formula; symmetry; theory; mean atomic volume [Å3/atom]; measured
BaSrHf2S6; P-6m2; DFT-PBEsol; 23.7; -
Mn3SbBi; R-3m, #166; DFT-PBE; 18.6; -
K6Cl5I; Cmmm, #65; PET-OMAD-S (machine-learned potential); 32.8; -
KLaO2; R-3m, #166; PET-OMat-S+D3(BJ) (machine-learned potential); 18.4; volume = 18.49 Å³/atom (diffraction)